compound, symmetry, system, functional, remark, net magnetic moment [μB/atom], experiment
tetragonal monostrontium ruthenate, I4/mcm, "ε_[100] = -1.2%, uniaxial", AM05, -, 0.31, "unstrained SrRuO3 (orthorhombic perovskite, Pnma): saturation moment per atom 0.28 μB"
monoclinic ferrous oxide (FeO), C2/m, -, DFT (PBE), -, 1.71, -
cubic MnTi2O4, -, -, BLYP, -, 0.51, -
hexagonal molybdenum vanadium selenide MoVSe4, P-6m2, (0001) plane strained biaxially by -1.5%, DFT (LDA), -, 0.12, -
hexagonal zinc rhodium iron oxide Zn4RhFeO7, P63/mmc, -, DFT (r2SCAN), -, 0.39, -
tetragonal lanthanum gadolinium vanadium oxide LaGdV2O6, P4/mmm, -, vdW-DF-cx+U, not the ground state; doubtful, 0.93, -
hexagonal CuCo2 intermetallic, P-6m2, -, DFT (LDA), -, 1.09, -
hexagonal Sc2NiZn intermetallic, P63cm, -, DFT (PBE), -, 0.00, -
tetragonal strontium cobalt manganese oxide Sr2CoMnO5, P4/mmm, "ε_[001] = +2.4%, uniaxial", revPBE, -, 0.67, -
tetragonal barium manganese nickel oxide Ba2MnNiO6, P4/mmm, "+1% strain along [110], no Poisson relaxation", revPBE, -, 0.41, -
Co3SeSn2Te, R3m, -, DFT (PBEsol), -, 0.09, -
hexagonal vanadium rhenium selenide VReSe4, P-6m2, -, DFT (LDA), -, 0.04, -
cubic CaPbCrNbO6, F-43m, -, PBE0, -, 0.30, -
rhombohedral CoPd intermetallic, R-3m, "ε_[0001] = +1%, uniaxial", DFT (PBE), -, 1.09, "unstrained CoPd (alloy, Fm-3m): saturation moment per atom 1.165 μB (magnetic induction)"
La2AlNiO6, P4/mmm, "+1% biaxial strain in the (001) plane, other dimensions held", DFT (r2SCAN), -, 0.06, -
hexagonal scandium iron germanide ScFeGe, P-62m, -, DFT (PBE), doubtful, 0.61, -
hexagonal manganese monosulfide (MnS), P63/mmc, with the lattice vectors of MnSe, PW91, -, 2.22, -
cubic titanium iron nitride TiFe3N, Pm-3m, -, DFT (PBEsol), -, 0.26, -
NaFeF3, Cmcm, spins alternating (110) planes, DFT (r2SCAN), -, 0.00, -
trigonal HfVSiO6, P3m1, pressure: 10 GPa, DFT (PBE), -, 0.11, -
MnNbS4, P-6m2, -, PBE+D3(BJ), not the ground state, 0.18, -
K2Cr2Ga2O7, P-3m1, -, PBE+U, -, 0.00, -
tetragonal cobalt nickel cadmium carbide Co3Ni3Cd2C2, P4mm, -, TPSS, -, 0.19, -
V2S3Se, -, 2D form, HSEsol, -, 0.33, -
tetragonal SrRuO2S, P4/mmm, -, DFT (PBE), doubtful, 0.11, -
RhCu, P-6m2, -, AM05, doubtful, 0.11, -
monoclinic sodium manganese oxide Na2Mn3O4, C2/c, -, PBE+U, -, 0.00, -
rhombohedral lanthanum chromium oxide (LaCrO3), R-3c, "ε_[0001] = +1.5%, uniaxial", DFT (PBEsol), -, 0.00, -
monoclinic manganese vanadium sulfide MnVS3, C2/m, -, DFT (LDA), -, 0.00, -
vanadium(IV) sulfide (VS2), -, "2D form, with the lattice vectors of WS2", DFT (LDA), -, 0.00, -
orthorhombic BiCrS2Br2, Pmm2, "ε_[010] = +1.2%, uniaxial", rev-vdW-DF2, -, 0.50, -
CoNi2Cu2, R3m, -1.5% biaxial strain in the (0001) plane, DFT (PBE), -, 0.44, -